Simulation summary

r2SCAN+rVV10 predicts that CaPdSn in P4/nmm has a density of states N(E) averaged over approximately E<sub>F</sub> ± 0.2 eV of 0.592 states/eV per atom. HSE06 predicts that Co<sub>2</sub>PtNiAl<sub>2</sub> in P4mm (remark: doubtful: the cell isn't fully relaxed) has a volume per atom of 12.4 Å³ per atom. r2SCAN gives ScZrRuCu in P4mm a ΔE<sub>f</sub> of -0.46 eV/atom. PBEsol gives ZnGa<sub>2</sub>STe<sub>2</sub>Se in P1 (remark: doubtful) a mean electronic dielectric constant ε<sub>∞</sub> of 9.197 and a n<sub>avg</sub> (long-wavelength limit, mean over directions) of 3.033. r2SCAN gives CoNi<sub>3</sub> in R-3m (+2.4% isotropic strain within the (0001) plane) a unit-cell edge length a of 2.512 Å, a unit-cell edge length c of 23.96 Å, a mass per unit volume of 8.941 g/cm3, a mean nearest-neighbour distance of 2.466 Å, a shortest Co–neighbor distance in the first coordination shell of 2.464 Å and a longest center-to-vertex distance in the Co coordination polyhedron of 2.512 Å. MACE-MPA-0 (machine-learned potential) predicts that Ti<sub>2</sub>NbSn in Ama2 has a lowest zone-center optical phonon frequency (negative if imaginary) of 82.38 1/cm. GW (G0W0@r2SCAN) predicts that InAlO2 in Cm has a calculated minimum direct band gap of 1.625 eV. PBEsol+D4 predicts that AgSbF4 in P4/mmm has a lowest zone-center optical phonon frequency (negative if imaginary) of -148.6 1/cm, a mean electronic dielectric constant ε<sub>∞</sub> of 3.719, a n<sub>avg</sub> (long-wavelength limit, mean over directions) of 1.928 and a linear birefringence (e-ray index minus o-ray index) of -0.063. LDA gives defect chalcopyrite manganese selenogallate (-2.4% isotropic strain within the (001) plane) a maximum local spin moment of 3.936 μ_B, an E<sub>strained</sub> − E<sub>unstrained</sub> of 4.674 meV atom⁻¹ and an average in-plane stress (tensile positive) of -1.368 GPa. As measured, unstrained MnGa2Se4 (I-4) has an ordered moment of 4.8 μB (for Mn, neutron powder diffraction at 4.2 and 3 K). PBEsol gives CaZnF<sub>5</sub> in C2/c a volume per atom of 14.2 Å³ per atom. BLYP gives Zn2SSe in I-42d (+1% biaxial strain in the (110) plane) (remark: doubtful: the differences between the cells may be largely numerical noise or rounding; without LO-TO splitting) a top zone-centre optical mode of 289 1/cm. PBEsol predicts that TaHfWMo in P4mm has an electron-phonon resistivity at 300 K of 13.5 μΩ·cm. PBEsol predicts that YIr<sub>2</sub>GeP in I4mm has a ΔE<sub>f</sub> of -0.89 eV/atom. r2SCAN gives Ba<sub>2</sub>GaNbO<sub>6</sub> in Fm-3m (-3% isotropic strain within the (111) plane) a lowest zone-center optical phonon frequency (negative if imaginary) of 128.7 1/cm, a mean electronic dielectric constant ε<sub>∞</sub> of 4.710, a n<sub>avg</sub> (long-wavelength limit, mean over directions) of 2.170 and a linear birefringence (e-ray index minus o-ray index) of 0.024. PBEsol predicts that TiZr<sub>5</sub>C<sub>3</sub> in R3 has a volume per atom of 16.3 Å³ per atom. r2SCAN gives CoB (cobalt monoboride) in Pnma (-3% isotropic strain within the (010) plane) a longest center-to-vertex distance in the B coordination polyhedron of 2.126 Å and a relative change in the (010) interplanar spacing of 2.802 %.